MACE-MPA-0 (machine-learned potential) gives paratellurite (TeO$_{2}$) a compression modulus of 35 GPa. Experiment gives it a bulk modulus of 48.7 GPa (single crystal, resonant ultrasound down to 10 K).
GGA-PBEsol predicts that SnVNbTi in F-43m has a net magnetic moment μ of 0.04 Bohr magnetons per atom.
r²SCAN+rVV10 gives a neutral Nb vacancy in LuSi2NbO8 in I-4 (48-atom cell, from the pure elements) an E$_{form}$ of 17.94 eV.
r²SCAN predicts that alpha-HfSb$_{2}$ has a DOS near E$_{F}$ (about ±0.4 eV) of 0.261 states/eV per atom.
AM05 predicts that the neutral boron interstitial (B$_\text{i}$) in Zn$_{7}$PdCa$_{2}$ in P-4m2 (30-atom host supercell, chemical potentials taken from the elemental phases) (remark: doubtful: it includes the strain energy of another functional's geometry) has an E$_{form}$ of 0.99 eV.
HSE predicts that P substituting for Se (site 1 of 3) in CdHg3Se4 in Pmn21 (1 in 16) (remark: doubtful: it includes the strain energy of another functional's geometry) has an energy of substitution of 1.90 eV.
GGA-PBEsol predicts that a neutral Ga-on-Cu antisite (8-fold site) in YCu4Ga in Cmmm (36-atom cell, from the pure elements) has an E$_{form}$ of -0.53 eV.
DFT-LDA gives lead incorporated on the bismuth sublattice (Pb$_\text{Bi}$) in BiTl$_{2}$YS$_{4}$ in P2/m (1/4 substitution) a calculated widest gap in the density of states around E$_{F}$ of 0.429 eV and a calculated E$_{LUMO}$ − E$_{HOMO}$ of 0.000 eV.
DFT-LDA gives a neutral Al-on-Ga antisite in InGaAlN3 in P3m1 (24-atom cell, from the pure elements) (remark: doubtful: it includes the strain energy of another functional's geometry) an E$_{form}$ of -1.81 eV.
r²SCAN gives the (100) surface of Ni$_{5}$CoRh$_{4}$ in C2/m (19.1 Å thick) a surface energy of 2.33 J m-2.
WC predicts that the (010) surface of GaAlAsSb in Pmc21 (21.6 Å film) (remark: doubtful: it includes the strain energy of another functional's geometry) has a surface energy of 0.50 J m-2.
HSE gives the (010) surface of HgMg$_{2}$Se$_{3}$ in Cc (6.4 Å thick) a calculated electronic band gap of 2.81 eV.
GGA-PBEsol predicts that bromine incorporated on the tellurium sublattice (Br$_\text{Te}$) in AlZr$_{6}$Te$_{2}$ in P31m (1/6 substitution) has a DOS near E$_{F}$ (about ±0.4 eV) of 0.782 states/eV per atom.
GGA-PBEsol gives substitutional silicon (Si$_\text{Fe}$) in hcp Fe in P6$_{3}$/mmc (1/36 substitution) (remark: doubtful) an energy of substitution of -1.11 eV.
r²SCAN gives RaN$_{2}$ in C2/c a minimum interatomic distance of 1.230 Å.
optB86b-vdW predicts that a neutral vacant strontium site (Va$_\text{Sr}$) in Ir$_{2}$CaSrSi$_{2}$ in P4mm (24-atom host supercell, chemical potentials taken from the elemental phases) (remark: doubtful: it includes the strain energy of another functional's geometry) has an E$_{form}$ of 2.61 eV.
BLYP predicts that selenium incorporated on the nitrogen sublattice (Se$_\text{N}$) in Al$_{6}$C$_{3}$N$_{2}$ in R-3m (1/8 substitution) (remark: doubtful) has a net μ$_{spin}$ per cell of 0.125 Bohr magnetons and a largest single-site spin moment (m$_{max}$) of 0.014 Bohr magnetons.
GGA-PBEsol gives Li$_{9}$Cs$_{6}$S$_{2}$Br$_{13}$ in P1 (large pair separation) a net μ$_{spin}$ per cell of 2 Bohr magnetons, a largest single-site spin moment (m$_{max}$) of 0.504 Bohr magnetons and a pairwise interaction energy ΔE$_{int}$ (positive = repulsive) of -0.043 eV.
HSE predicts that the (11-20) surface of InScSe$_{2}$ in R-3m (9.6 Å thick) has a mean distance to the closest neighbouring atom of 2.763 Å, a film thickness measured between the outermost atomic centers of 8.123 Å and a minimum interatomic distance of 2.572 Å.
evGW0@r²SCAN gives the (010) surface of IrPTe in Pca2$_{1}$ (6.1 Å thick) a calculated electronic band gap of 1.70 eV.
PET-MAD-S 1.6 (machine-learned potential) gives IrKCs$_{2}$F$_{6}$ in Fm-3m an enthalpy of formation of -2.58 eV per atom.
MACE-MPA-0 (machine-learned potential) gives scandium incorporated on the yttrium sublattice (Sc$_\text{Y}$) in PdYBa$_{2}$O$_{6}$ in Fm-3m (1/4 substitution) an energy of substitution of 0.10 eV.
PBEsol+SOC predicts that the (001) surface of HfPo in Fm-3m (5.9 Å thick) has a vacuum work function of 3.47 eV.
GGA-PBEsol gives nickel incorporated on the chromium sublattice (Ni$_\text{Cr}$) in Cr$_{2}$W in Fd-3m (1/16 substitution) a DOS near E$_{F}$ (about ±0.4 eV) of 1.216 states/eV per atom.
GGA-PBEsol gives neutral antisite hafnium on the aluminum sublattice (Hf$_\text{Al}$) in AlAuHf in F-43m (supercell of 48 atoms) a net μ$_{spin}$ per cell of 1 Bohr magnetons and a largest single-site spin moment (m$_{max}$) of 0.353 Bohr magnetons.
MS-PBEl predicts that the (100) surface of Ag2GeO3 in Cmc21 (9.7 Å film) has an electron affinity of 4.78 eV.
GGA-PBEsol gives Fe$_{2}$Sr$_{2}$CaBa$_{3}$O$_{12}$ in P-4 a volumetric mass density of 5.437 g/cm^3, a mean distance to the closest neighbouring atom of 2.052 Å, an a-axis lattice constant of 5.817 Å, a c of 8.401 Å, an average distance from Ba to its 12 nearest neighbors of 2.974 Å and an average distance from Ca to its 12 nearest neighbors of 2.899 Å.
r²SCAN predicts that the (001) surface of CaGeO$_{3}$ perovskite in Pnma (5.3 Å thick) has a calculated lowest direct bandgap of 3.063 eV.
DD-r²SCANH predicts that a neutral potassium-site vacancy in monoclinic rubidium potassium gold antimonide Rb3KAu2Sb2 in Pm (32-atom simulation cell) has a largest single-site spin moment (m$_{max}$) of 0.191 Bohr magnetons.
PET-OMat-S (machine-learned potential) gives Pt4NiPd3Ge4 in I-42m a volume per atom of 15.4 Å³/atom.
r²SCAN gives bromine incorporated on the sulfur sublattice (Br$_\text{S}$) in a sheet of Mo$_{2}$SSe$_{2}$Te (25% Br-doped) a net μ$_{spin}$ per cell of 1 Bohr magnetons and a largest single-site spin moment (m$_{max}$) of 0.584 Bohr magnetons.
r²SCAN gives silicon incorporated on the arsenic sublattice (Si$_\text{As}$) in Cu$_{4}$BaAs$_{2}$ in R-3m (1/8 substitution) a DOS near E$_{F}$ (about ±0.4 eV) of 0.270 states/eV per atom.